Compound	Symmetry	System	Functional	Remark	Magnetic moment per atom [Bohr magnetons per atom]	experiment
CoNi2	C2/m	-3% uniaxial strain along [010]	r²SCAN	-	1.06	-
BaLaNiSbO6	Cm	-	mBJ	-	0.20	-
Cr2Co3	I4/mmm	at 10 GPa	r²SCAN	doubtful	0.48	-
MnAuF6	R-3	-	HSE06	-	0.25	-
L10 FePd	-	spins parallel	SCAN+rVV10	-	1.74	FePd (alloy, Fm-3m): saturation moment per atom 1.685 μB (magnetic induction)
CdMnSe2	Cm	+0.8% biaxial strain in the (001) plane	mBJ	-	0.00	-
AuCuFe2O4	P-6m2	-1.2% biaxial strain in the (0001) plane	r²SCAN	-	1.24	-
Cs2NiRhS4	P2/c	-3% uniaxial strain along [010], other dimensions held	r2SCAN+rVV10	-	0.12	-